Computed values

According to r²SCAN+U+rVV10, monoclinic Tc5Cu6O16 [#5] has a volume per atom of 14 Å^3/atom.
At the r²SCAN level, CuAl [Pnma] shows a volume per atom of 13 Å^3/atom. As measured, CuAl (C2/m) has a volume of 14.03 Å³/atom (diffraction).
According to r²SCAN, Ta3Te [C2/m] has a volume per atom of 22 Å^3/atom.
At the r²SCAN+rVV10 level, monoclinic Bi2TaTi [#11] shows a volume per atom of 23 Å^3/atom.
According to r²SCAN+rVV10, hexagonal WTaAlO7 [#186] has a volume per atom of 12 Å^3/atom.
At the r²SCAN+rVV10 level, tetragonal Cs2SbH [#107] shows a volume per atom of 47 Å^3/atom.
According to r²SCAN, SrW5Ge3 [P-1] has a volume per atom of 19 Å^3/atom.
According to r²SCAN, hexagonal Ti4AlN3 [#194] has a volume per atom of 11 Å^3/atom. When it is measured, the volume is 11.33 Å³/atom (diffraction).
At the r²SCAN level, A15 NiV3 shows a volume per atom of 12 Å^3/atom.
At the r²SCAN level, orthorhombic CrTiSi2 [#71] shows a volume per atom of 13 Å^3/atom.
At the r²SCAN+rVV10 level, triclinic Al3CO2 [#1] shows a volume per atom of 10 Å^3/atom.
According to r²SCAN, TiFeSi [Pnma] has a volume per atom of 13 Å^3/atom. Experiment gives TiFeSi (Ima2) a volume of 13.23 Å³/atom (diffraction).
According to r²SCAN, trigonal TcCu2F6 [#162] has a volume per atom of 12 Å^3/atom.
At the r²SCAN+rVV10 level, monoclinic PdMnSb6 [#12] shows a volume per atom of 26 Å^3/atom.
According to r²SCAN+U, orthorhombic FeLiP2O7 [#39] has a volume per atom of 13 Å^3/atom. As measured, FeLiP2O7 (P21) has a volume of 11.51 Å³/atom (diffraction).
According to r²SCAN+U, cotunnite-type MnF2 [Pnma] has a volume per atom of 11 Å^3/atom. As measured, MnF2 (P42/mnm) has a volume of 13.10 Å³/atom (diffraction).
According to r²SCAN, Ni4Co4RhS8 [F-43m] has a volume per atom of 15 Å^3/atom.
According to r²SCAN, triclinic BeSrRb2H6 [#2] has a volume per atom of 17 Å^3/atom.
At the r²SCAN level, tetragonal Ga4CuCo2 [#123] shows a volume per atom of 13 Å^3/atom.
According to r²SCAN+rVV10, monoclinic WSc2MgTe6 [#12] has a volume per atom of 29 Å^3/atom.
At the r²SCAN level, NbMnAuSnSi [Cmc21] shows a volume per atom of 18 Å^3/atom.
At the r²SCAN level, monoclinic Ga3MoZr [#9] (spin polarisation off) shows a volume per atom of 16 Å^3/atom.
At the r²SCAN+rVV10 level, Au2MoS4 [P21/m] shows a volume per atom of 21 Å^3/atom.
According to r²SCAN, orthorhombic ZrSc4N2 [#71] has a volume per atom of 17 Å^3/atom.